Neutral V_O in dehydrated dioptase (CuSiO3) was studied in r²SCAN, where its change in net magnetic moment per vacancy equals 0.00 Bohr magnetons.

BaSrZrNbO6 [F-43m] was studied in r²SCAN+rVV10, where its density equals 6.03 g/cm³, its energy relative to competing phases equals 44 meV/atom, its cohesion energy equals 6.78 eV atom⁻¹ and its D(EF) equals 0.22 per eV per atom.

Within r²SCAN+rVV10, NiAu(CN)4 [Cmcm] is found to have a formation energy from the elements of 0.57 eV atom⁻¹.

The (211) surface of ScInS3 [I41/amd] was studied in r²SCAN+rVV10 (remark: may be polar), where its specific surface energy equals 0.67 J/m².

BaRh2Si9 [C2/c] was studied in r²SCAN, where its density equals 4.76 g/cm³, its energy relative to competing phases equals 12 meV/atom and its cohesion energy equals 4.96 eV atom⁻¹.

Within r²SCAN+rVV10, NdPtGa3 [I-4m2] (remark: 4f levels left out) is found to have a computed VBM–CBM gap of 0.00 eV.

the (111) LiAu7 surface [Fm-3m] was studied in RPBE (remark: on the LiAu3 side of (111), next to Au), where its dissociative adsorption barrier of gas-phase H2 (RPBE) equals 1.08 eV, its DFT-RPBE transition state energy for dissociative chemisorption of H2 equals 1.08 eV and its RPBE dissociative adsorption energy of H2 (adjacent fragments) equals 0.42 eV.

BaV10O17 [C2/c] was studied in r²SCAN+U, where its bulk elastic modulus equals 176 GPa.

Within BEEF-vdW, Gd2Si2O7 [P2_1/c] is found to have a formation energy from the elements of -3.19 eV atom⁻¹.

KAgMg2F6 [P4/mmm] was studied in r²SCAN+U, scaled to measurement, where its r²SCAN+U emission energy Eem of Mn²⁺ equals 2.01 eV.

Within r²SCAN, SrAu2O4 [I41/a] is found to have a magnetization M of 0.00 μB per atom.

Mg2ZrO4 [Imma] was studied in r²SCAN, where its bulk elastic modulus equals 145 GPa.

Ba2Y2O5 [C2/m] was studied in r²SCANh, where its atomic volume equals 17.3 Å^3/atom.

Within HSE06, PmTiNbO6 [P312] is found to have a density of 5.44 g/cm³ and an energy relative to competing phases of 33 meV/atom.

Within r²SCAN+rVV10, Na2TlSb [Fm-3m] is found to have a computed direct band gap of 0.77 eV.

Within r²SCAN, Nb6Fe7 μ phase is found to have a formation energy of the most stable exchange antisite pair of 0.50 eV.

Within r²SCAN, Mg2NF [I4_1/amd] is found to have an atomic volume of 10.9 Å^3/atom. In experiments on it, the volume is 11.00 Å³/atom (diffraction).

9R perovskite BaSiO3 was studied in r²SCAN+U ΔSCF, scaled to measurement, where its estimated E_abs (Ce³⁺, lowest 4f→5d) equals 4.51 eV.

Hf5GaSn3 [P6_3/mcm] was studied in r²SCAN, where its formation energy from the elements equals -0.53 eV atom⁻¹.

The (10-11) surface of ZrSbH [P-6m2] was studied in r²SCAN, where its specific surface energy equals 1.12 J/m².

HfZrN2 [R-3m] (temperature: 1600) was studied in PET-MAD, by classical dynamics at 300 K, where its linear CTE at 300 K (MD, universal potential) equals 9.3 ×10⁻⁶ K⁻¹.

Within r²SCAN+rVV10, Na2NbI6 [R-3] (remark: the magnetic order is undecided) is found to have a magnetization M of 0.11 μB per atom.

Within r²SCAN, Y3AsO6 [R-3] is found to have a magnetization M of 0.00 μB per atom.

Within r²SCAN, PdPb2 [I4/mcm] is found to have a magnetization M of 0.00 μB per atom.

Within HSE06+D3, CrMo7F48 [Immm] is found to have a magnetization M of 0.00 μB per atom.

Within HSE06, PbNi(BO3)2 [R-3] (remark: the magnetic order is undecided) is found to have a site magnetic moment (max.) of 1.75 Bohr magnetons, a Js of 0.00 T and an energy of the lowest non-ferromagnetic order relative to the ferromagnetic state of -1 meV per magnetic atom.

Within r²SCAN, Nb4CrSi3 [I4/mcm] is found to have a bulk elastic modulus of 187 GPa.

Ca2MgBi2 [Cmc2_1] was studied in r²SCAN+rVV10, where its bulk elastic modulus equals 33 GPa.

Within r²SCAN, LiTi4O8 [Cm] (remark: the magnetic order is undecided) is found to have a site magnetic moment (max.) of 0.21 Bohr magnetons, a Js of 0.08 T, a magnitude of the spin polarisation P at the Fermi energy of 99 % and an energy of the lowest non-ferromagnetic order relative to the ferromagnetic state of 8 meV per magnetic atom.

Within r²SCAN, Pd4Ag3 [Immm] (remark: −1.78 eV on another face) is found to have a meta-GGA (r2SCAN) adsorption energy for *S of -1.242 eV.

Within r²SCAN, MgNi2Pt9 [P4/mmm] is found to have a magnetization M of 0.00 μB per atom.

Within r²SCAN, the (21-30) ZrTc2 surface [P6_3/mmc] is found to have a specific surface energy of 2.65 J/m².